DFT results

crystal; theory; lattice parameter along the a axis [Å]; unit cell dimension b [Å]; lattice constant c [Å]; mass per unit volume [g/cc]; mean NN distance [Å]; conventional unit-cell parameter β [°]; measured
beta-V2O5; PBE+D3(BJ); 6.316; 3.547; 7.270; 3.708; 1.699; 90.03; "a = 7.102, b = 3.567, c = 6.274 Å (powder X-ray diffraction, on the paper's own axes); V2O5 (Pmmn): density = 3.357 g/cm³"